compound  symmetry  case  theory  remark  result  experimental value
rh-indium oxide  -  +2% biaxial strain in the (0001) plane  PET-OMat-S (machine-learned potential)  -  E(ε) − E(0) 9.164 meV/atom; mean biaxial stress (tension positive) 5.402 GPa  -
Sn2SSeTe2  No. 156  -  MS2  -  D(E) averaged from about 0.4 eV below to about 0.4 eV above E$_{F}$ 0.350 states/eV per atom  -
GeSi$_{3}$  P2/m  +1% uniaxial strain along [100], other dimensions held  GGA-PBE  doubtful: the gap is so narrow that the bands may be inverted  hole conductivity effective mass (directional harmonic mean) 0.198 m0  -
HfZrMo$_{4}$N$_{6}$  P312  +0.5% biaxial strain in the (0001) plane  GGA-PBEsol  -  mean atomic volume 10.5 Å³/atom  -
vanadium diselenide (VSe$_{2}$)  P$\bar{3}$m1  -  PBE+D3(BJ)  not the ground state  elastic stiffness constant C$_{12}$ 12.35 GPa; elastic stiffness constant C$_{13}$ 15.24 GPa; elastic stiffness constant C$_{33}$ 47.81 GPa; elastic stiffness constant C$_{44}$ 23.99 GPa; largest on-site spin moment 0.472 μB; polycrystalline Poisson's ratio ν (Hill average) 0.163  -
Ca$_{2}$TiFeO$_{6}$  P4/mmm  -  GGA-PBEsol  -  enthalpy of formation -2.64 eV atom⁻¹  -
fluorite-type platinum dialuminide  Fm$\bar{3}$m  -  EAM (force field)  -  elastic stiffness constant C$_{11}$ 132.6 GPa; elastic stiffness constant C$_{12}$ 112.3 GPa; elastic stiffness constant C$_{44}$ -21.94 GPa  -
Bi$_{2}$RuFeO$_{6}$  R3  -  r²SCAN  doubtful: it includes the strain energy of another functional's geometry  enthalpy of formation -1.27 eV atom⁻¹  -
boron nitride (BN)  P$\bar{6}$m2  -  PBE0@PBE  -  computed energy band gap 6.36 eV  optical gap = 6.04 eV (deep-UV cryogenic micro-photoluminescence of the exciton)
Al4GaInP6  No. 21  -0.75% [010] uniaxial strain  WC  doubtful  electron effective mass m* 0.33 m0  -
HfSnSe$_{4}$  P$\bar{4}$m2  at 1 GPa  GGA-PBEsol  -  D(E) averaged from about 0.2 eV below to about 0.2 eV above E$_{F}$ 0.199 states/eV per atom  -
Ba$_{2}$TiPbO$_{6}$  Amm2  -  GGA-PBE  -  computed smallest valence-to-conduction band gap at the same k-point 1.350 eV  -